Simulation summary

Crystal; Space group; Case; Theory; Result; experiment
ordered CdSe0.2Te0.8; #82; -; DFT (PBEsol); "theoretical density 5.806 g/cc; mean nearest-neighbour distance 2.729 Å; unit-cell edge length a 10.13 Å; unit-cell parameter c 6.412 Å; mean distance d_avg of the 4 nearest atoms from the Cd site 2.777 Å"; -
Nb2VSiGe5; #5; -; DFT (r2SCAN); "theoretical density 7.548 g/cc; mean nearest-neighbour distance 2.590 Å; unit-cell edge length a 4.868 Å; unit-cell parameter b 8.511 Å; unit-cell parameter c 6.669 Å; angle β between the conventional lattice vectors a and c 90.11 degrees"; -
TiNiAl6; #12; C2/m ordered phase, 83% dissimilar pairs; DFT (r2SCAN); "theoretical density 3.757 g/cc; mean nearest-neighbour distance 2.670 Å; unit-cell edge length a 8.966 Å; unit-cell parameter b 11.60 Å; unit-cell parameter c 7.508 Å; angle β between the conventional lattice vectors a and c 114.2 degrees"; -
TaMnGa; #107; -; DFT (PBEsol); "theoretical density 12.03 g/cc; mean nearest-neighbour distance 2.574 Å; unit-cell edge length a 3.087 Å; mean distance d_avg of the 14 nearest atoms from the Ta site 2.820 Å"; -
Ru3Ag2Mn7; P3m1; -; DFT (PBEsol); "theoretical density 10.19 g/cc; mean nearest-neighbour distance 2.461 Å; unit-cell edge length a 2.604 Å; unit-cell parameter c 25.07 Å; mean distance d_avg of the 12 nearest atoms from the Mn site 2.567 Å"; -
Ti3PbO; #63; -; DFT (PBEsol); "theoretical density 8.041 g/cc; mean nearest-neighbour distance 2.230 Å; unit-cell edge length a 3.206 Å; unit-cell parameter b 11.51 Å; unit-cell parameter c 8.209 Å; mean distance d_avg of the 2 nearest atoms from the Ti site 2.077 Å"; -
LiNbO3-type zinc tin trioxide; #161; -; DFT (PBEsol); "theoretical density 6.825 g/cc; mean nearest-neighbour distance 2.007 Å; unit-cell edge length a 5.283 Å; unit-cell parameter c 14.02 Å; mean distance d_avg of the 6 nearest atoms from the Sn site 2.080 Å"; a = 5.262, c = 14.003 Å (powder)
In4NP2Sb; #156; P3m1 ordered phase, 30% dissimilar pairs; DFT (r2SCAN); "theoretical density 5.432 g/cc; mean nearest-neighbour distance 2.443 Å; unit-cell edge length a 4.107 Å; unit-cell parameter c 27.50 Å"; -
Au3SbO4; P-43n; -; DFT (r2SCAN); "theoretical density 10.43 g/cc; mean nearest-neighbour distance 2.093 Å; unit-cell edge length a 6.277 Å"; -
InB5N3P3; #8; -; DFT (r2SCAN); "theoretical density 3.716 g/cc; mean nearest-neighbour distance 1.706 Å; unit-cell edge length a 12.38 Å; unit-cell parameter b 2.611 Å; unit-cell parameter c 8.398 Å; angle β between the conventional lattice vectors a and c 90.15 degrees"; -
C7H3F2Sb; #11; -; r2SCAN+D3(BJ); "theoretical density 2.472 g/cc; mean nearest-neighbour distance 1.292 Å; unit-cell edge length a 3.387 Å; unit-cell parameter b 7.411 Å; unit-cell parameter c 13.29 Å; angle β between the conventional lattice vectors a and c 96.01 degrees"; -
La2CoO4; #64; -; DFT (PBEsol); "theoretical density 7.367 g/cc; mean nearest-neighbour distance 2.129 Å; unit-cell edge length a 5.299 Å; unit-cell parameter b 12.67 Å; unit-cell parameter c 5.383 Å; mean distance d_avg of the 4 nearest atoms from the Co site 1.894 Å"; a = 3.896, c = 12.66 Å (distorted K2NiF4 type, pseudo-tetragonal cell, on the paper's own axes)
TiAgNiGa; F-43m; -; DFT (r2SCAN); "theoretical density 8.187 g/cc; mean nearest-neighbour distance 2.655 Å; unit-cell edge length a 6.132 Å; mean distance d_avg of the 8 nearest atoms from the Ag site 2.655 Å"; -
RbNaCdTe2; #8; -; DFT (PBEsol); "theoretical density 4.575 g/cc; mean nearest-neighbour distance 3.066 Å; unit-cell edge length a 13.43 Å; unit-cell parameter b 13.45 Å; unit-cell parameter c 8.360 Å; angle β between the conventional lattice vectors a and c 113.7 degrees"; -
Zn2Cd6S7Se; #156; -; DFT (r2SCAN); "theoretical density 4.724 g/cc; mean nearest-neighbour distance 2.484 Å; unit-cell edge length a 4.084 Å; unit-cell parameter c 26.98 Å; mean distance d_avg of the 4 nearest atoms from the Zn site 2.432 Å"; -
Hf5In4Al; P4/mmm; -; DFT (r2SCAN); "theoretical density 11.02 g/cc; mean nearest-neighbour distance 3.032 Å; unit-cell edge length a 3.074 Å; unit-cell parameter c 22.00 Å; mean radius of the first coordination shell around the indium site 3.221 Å"; -
Sr2Mo2CP2; #12; -; DFT (r2SCAN); "theoretical density 5.194 g/cc; mean nearest-neighbour distance 2.346 Å; unit-cell edge length a 11.57 Å; unit-cell parameter b 3.911 Å; unit-cell parameter c 7.313 Å; angle β between the conventional lattice vectors a and c 121.5 degrees"; -
IrRhZnAl; #93; -; DFT (r2SCAN); "theoretical density 12.07 g/cc; mean nearest-neighbour distance 2.578 Å; unit-cell edge length a 5.977 Å; unit-cell parameter c 5.970 Å"; -
TaAu6Ag; #12; -; DFT (r2SCAN); "theoretical density 17.55 g/cc; mean nearest-neighbour distance 2.858 Å; unit-cell edge length a 9.088 Å; unit-cell parameter b 4.139 Å; unit-cell parameter c 8.331 Å; angle β between the conventional lattice vectors a and c 117.3 degrees"; -
Mg4RhCu2Ag; R-3m; -; DFT (r2SCAN); "theoretical density 5.743 g/cc; mean nearest-neighbour distance 2.668 Å; unit-cell edge length a 4.440 Å; unit-cell parameter c 22.10 Å; mean distance d_avg of the 14 nearest atoms from the Cu site 2.915 Å"; -
ordered BaIn0.5Al0.5; #160; -; DFT (r2SCAN); "theoretical density 3.843 g/cc; mean nearest-neighbour distance 3.192 Å; unit-cell edge length a 4.721 Å; unit-cell parameter c 27.96 Å; mean distance d_avg of the 3 nearest atoms from the In site 2.726 Å"; -
ScMn2; #227; -; DFT (PBEsol); "theoretical density 6.405 g/cc; mean nearest-neighbour distance 2.560 Å; unit-cell edge length a 6.848 Å; mean distance d_avg of the 6 nearest atoms from the Mn site 2.421 Å"; -
Tl3BiTe4; #139; -; DFT (r2SCAN); "theoretical density 8.202 g/cc; mean nearest-neighbour distance 3.180 Å; unit-cell edge length a 6.376 Å; unit-cell parameter c 13.27 Å; mean distance d_avg of the 6 nearest atoms from the Tl site 3.250 Å"; -
TiGaBr6; R-3; -; DFT (r2SCAN); "theoretical density 4.600 g/cc; mean nearest-neighbour distance 2.552 Å; unit-cell edge length a 6.513 Å; unit-cell parameter c 17.60 Å; mean distance d_avg of the 6 nearest atoms from the Ga site 2.643 Å"; -